First-principles data

| Compound | Functional | Result | observed |
|---|---|---|---|
| cubic Laves phase PrPt₂ | HSEsol | formation energy -1.16 eV per atom | - |
| CaCl2-type CaBr₂ | r²SCAN-L | lattice constant a 6.542 Å; lattice constant b 6.914 Å; lattice constant c 4.311 Å | a = 6.584, b = 6.871, c = 4.342 Å (diffraction, on the paper's own axes) |